Q: What does EAM (force field) give for TiAl₃Co₄ in #229?
A: The cell volume per atom is 13.5 Å³/atom.

Q: What does PET-OMAD-S (machine-learned potential) give for Sc₅Al₂N₇ in #166 (+1% biaxial strain in the (0001) plane)?
A: The cell volume per atom is 10.5 Å³/atom.

Task: estimate the r2SCAN meta-GGA result for BaPdSnSi2 in I4mm (+4.5% shear strain between [001] and [110]).
Answer: lowest zone-center optical phonon frequency (negative if imaginary) 85.84 cm⁻¹

Task: estimate the r2SCAN meta-GGA result for HfZrNi₄B₄ in #65 (+2.4% shear strain between [001] and [010]).
Answer: density of electronic states g(E) within roughly 0.2 eV on either side of the Fermi level 0.513 states/eV per atom, elastic strain energy 3.135 meV per atom and shear component of the stress tensor 4.187 GPa

Q: What does DFT (PBEsol) give for CrNiP in P-62m?
A: The total magnetic moment per atom is 0.37 μ_B/atom.
When CrNiP (Pnma) is measured, the net moment is 0.272 μB/atom (with 9.7% by weight of a second CrNiP phase, at 4.2 K, from an Arrott plot of magnetisation, on a polycrystal).

Task: estimate the HSE06 hybrid DFT result for Ga4Al3N5As2 in Cm (remark: doubtful: it includes the strain energy of another functional's geometry).
Answer: formation energy per atom -0.53 eV per atom

Task: estimate the r2SCAN meta-GGA result for LiCa₄P₃N₆ in #229.
Answer: mass per unit volume 2.780 g/cm3, mean NN distance 1.916 Å, unit cell dimension a 7.436 Å and average nearest-neighbor distance at the 2-coordinate P site 1.566 Å

Q: What does r2SCAN meta-GGA give for Ba₄PbO₅ in #79 (+1% biaxial strain in the (001) plane)?
A: The unit cell dimension a is 8.678 Å, the lattice parameter c is 5.551 Å, the mass per unit volume is 6.646 g/cm3, the mean NN distance is 2.610 Å, the shortest Pb–neighbor distance in the first coordination shell is 2.151 Å and the distance from lead to the furthest atom in its first coordination sphere is 2.151 Å.

Task: estimate the r2SCAN meta-GGA result for Sc₄S₂TeSeH₄ in #12.
Answer: formation energy per atom -1.35 eV per atom

Task: estimate the DFT (PBEsol) result for WTaSi₂C₄ in #156.
Answer: B_0 229 GPa

Task: estimate the r2SCAN+rVV10 result for BiAsSe3 in R3m (at 1 GPa).
Answer: cell volume per atom 25.3 Å³/atom

Task: estimate the DFT (PBEsol) result for magnesium boron nitride in #123.
Answer: B_0 121 GPa

Task: estimate the HSE06 hybrid DFT result for L12 Pt₃Ni in #221 (remark: doubtful).
Answer: cell volume per atom 14.4 Å³/atom

Q: What does DFT (PBEsol) give for Co₂LiSn in #225 (on the lattice of Co2FeSn)?
A: The total magnetic moment per atom is 0.00 μ_B/atom.

Task: estimate the DFT (PBEsol) result for CdTa2O6 in C2/m.
Answer: calculated E_g (direct) 3.809 eV

Task: estimate the r2SCAN meta-GGA result for A15 iron.
Answer: density of electronic states g(E) within roughly 0.2 eV on either side of the Fermi level 0.765 states/eV per atom, spin polarization P close to the Fermi level -67.77 % and maximum atom-resolved spin moment 2.819 μB
As measured, Fe (γ, Fm-3m) has an ordered moment of 0.7 μB (for Fe, neutron diffraction).